Q: What does hybrid DFT (HSE06) give for In$_3$Li$_3$Se$_4$SiTe$_4$ in Pc?
A: The calculated minimum direct band gap is 2.29 eV and the calculated energy gap including spin-orbit interaction is 2.02 eV.

Task: estimate the r2SCAN+rVV10 result for HNSi in Pca2$_1$.
Answer: calculated minimum direct band gap 5.57 eV

As measured, SnO2 (P42/mnm) has a band gap of 3.6 eV (300 K, optical).
Q: What does hybrid DFT (HSE06) give for rutile SnO2 in P42/mnm?
A: The calculated minimum direct band gap is 2.92 eV.

Q: What does hybrid DFT (HSE06) give for magnesium orthotellurate in Pna2$_1$?
A: The calculated minimum direct band gap is 4.81 eV.